First-principles data

| crystal | space group | functional | remark | ΔE_f [eV atom⁻¹] | experimental value |
|---|---|---|---|---|---|
| Ga7As6Sb | I-4m2 | PET-OMAD-S (machine-learned potential) | - | -0.27 | - |
| Hf3Zr2Se10 | P-3m1 | PBE+D3(BJ) | - | -1.33 | - |
| Hg2Cd3S4Se | R3m | WC | doubtful: it includes the strain energy of another functional's geometry | -0.43 | - |
| CdGa2SnO6 | P-6m2 | SCAN | doubtful: it includes the strain energy of another functional's geometry | -1.36 | - |
| Zr6PdZn | Pm-3 | SevenNet-0 (machine-learned potential) | - | -0.19 | - |
| MgTiO3 | Cm | MACE-MPA-0 (machine-learned potential) | - | -2.97 | MgTiO3 (R-3): formation enthalpy = -1570 kJ/mol (298 K, Kubaschewski's thermochemical tables) |
| W3MoO8 | P-6m2 | rVV10 | - | -2.02 | - |
| Ta2Mo2Co11Ni | Amm2 | GGA-PBE | doubtful: it includes the strain energy of another functional's geometry | -0.11 | - |
| Li7ZrO6 | R3 | GGA-PBEsol | - | -2.13 | - |
| InCuS | Cmme | PET-MAD-S 1.6 (machine-learned potential) | doubtful: it relaxed to a cell whose proportions differ from the given one's by over 8% | -0.11 | - |
| RhCo | P-6m2 | WC | doubtful: it includes the strain energy of another functional's geometry | 0.07 | - |
| Li2TaPO6 | R-3 | GGA-PBE | - | -2.29 | - |